First-principles data

With PBEsol, we obtain for ferroelectric LiTaO3 (R3c) (+2.4% biaxial strain in the (11-20) plane) a calculated smallest direct gap of 3.668 eV. As measured, unstrained LiTaO3 (R3c) has a smallest direct gap of 4.9 eV (298 K).
With SevenNet-0 (machine-learned potential), we obtain for cubic perovskite CaNbO3 a volume of 13.3 Å³ per atom.
Calculations on YSc2InN4 (Cm) with revTPSS (remark: doubtful: it includes the strain energy of another functional's geometry) yield a formation energy of -1.36 eV per atom.
Calculations on Na3As-type Li3P (biaxial ε∥ = +1%, (0001) plane) with r2SCAN yield a volume of 14.9 Å³ per atom. As measured, unstrained Li3P (P63/mmc) has a volume of 14.63 Å³/atom (167 K, diffraction).
Calculations on Lu2Si3O9 (P63/mcm) with HSE06@PBE yield a calculated smallest direct gap of 6.528 eV.
Calculations on PbMgSSe (P-6m2) with PET-OMAD-S (machine-learned potential) (remark: doubtful: it includes the strain energy of another functional's geometry) yield a formation energy of -0.67 eV per atom.
With SevenNet-l3i5 (machine-learned potential), we obtain for Th2Tl (I4/mcm) (remark: without LO-TO splitting) a highest zone-center phonon frequency of 136 cm⁻¹.
Calculations on MgInTe2I (P2/m) (on the lattice of MgInSe2I) with PBEsol yield a mean distance to the nearest neighbour of 2.747 Å and a mean distance from the Te site to its 3 nearest neighbours of 2.765 Å.
Calculations on WMoN (P2/m) (+1.5% [010]/[100] shear strain) with WC yield a density of states within about 0.2 eV of the Fermi level of 0.552 states/eV per atom, an energy relative to the unstrained cell of 0.851 meV/atom and a shear stress of 1.538 GPa.
With PBEsol, we obtain for rutile CoF2 a bulk modulus of 118 GPa. When CoF2 (P42/mnm) is measured, the bulk modulus is 108.7 GPa.
Calculations on BaPbSn2O6 (P4/mmm) with PBEsol yield a formation energy of -1.87 eV per atom.
Calculations on WSe3 (P6/mmm) with PBE (remark: doubtful: it includes the strain energy of another functional's geometry) yield a formation energy of 0.17 eV per atom.
With PBEsol, we obtain for NaBiS2 (P4/mmm) a calculated band gap of 0.00 eV. Experimentally, NaBiS2 (alloy, Fm-3m) has a band gap of 1.4 eV (nanostructure, optical absorption).
With PBE, we obtain for CoAgNi2 (P6/mmm) (constrained to the CoAgCu2 lattice) a net magnetic moment of 0.74 μB per atom.
Calculations on Li6O2ClBr (P4/mmm) (+2% (001) biaxial strain, out-of-plane dimension fixed) with TPSS yield a mean electron effective mass of 0.47 electron masses.
Calculations on rutile-type SiO2 with PBE0@PBE yield a calculated smallest direct gap of 7.905 eV. In experiments on it, the optical gap is 8.75 eV (single crystal, 290 K, optical absorption threshold).
With PBE, we obtain for B3Al2P5 (C2) a static dielectric constant of 11.0.
Calculations on C15 TaV2 (Fd-3m) ([001] axis strained uniaxially by -1.5%) with PBE (remark: doubtful: the average over energy may be far from the value at the Fermi level itself, and can even change the other way) yield a density of states within about 0.2 eV of the Fermi level of 1.340 states/eV per atom.
Calculations on VAlO3 (R32) with SCAN yield a net magnetic moment of 0.40 μB per atom.
Calculations on Na4Tl2Fe3O6 (C2/c) with PBE+U yield a net magnetic moment of 0.00 μB per atom.
Calculations on CdZnS2 (P3m1) (biaxial ε∥ = +1.5%, (11-20) plane) with Stillinger-Weber (force field) yield an energy relative to the unstrained cell of 4.368 meV/atom and a mean in-plane stress, positive in tension of 2.033 GPa.
With PBEsol, we obtain for GeSi5N8 (Pm) a shortest distance from N to its first shell of neighbours of 1.724 Å and a longest distance from N to its first shell of neighbours of 1.844 Å.
With PW91, we obtain for CaRu2PAs (I4mm) (remark: doubtful: it includes the strain energy of another functional's geometry) a formation energy of -0.77 eV per atom.
With r2SCAN, we obtain for In2GaAs2Sb (Cm) (biaxial ε∥ = -0.8%, (100) plane) a longest distance from As to its first shell of neighbours of 2.649 Å and a strain normal to the (100) plane of 0.508 %.